In experiments on BN (hexagonal layered, P63/mmc), the smallest direct gap is 6.36 eV (film, 300 K, photocurrent excitation spectroscopy). We ran HSEsol on cubic BN (space group F-43m, cubic) and found that its theoretical E_g (direct) is 10.49 eV.
When trigonal YScAlN3 (space group P3m1, trigonal) is calculated with PBE0, the theoretical E_g (direct) is 3.369 eV.
When trigonal SnBi4Te7 (space group P-3m1, trigonal) (under biaxial strain of +0.75% in the (0001) plane) is calculated with HSE06@PBE (remark: doubtful: the step to a band edge, which was taken from another method's bands, may not hold here), the theoretical E_g (direct) is 0.506 eV.
When trigonal Ga2AlAs3 (space group P3m1, trigonal) (under biaxial strain of +2.4% in the (0001) plane, other dimensions fixed) is calculated with hybrid DFT (HSE06), the theoretical E_g (direct) is 1.095 eV.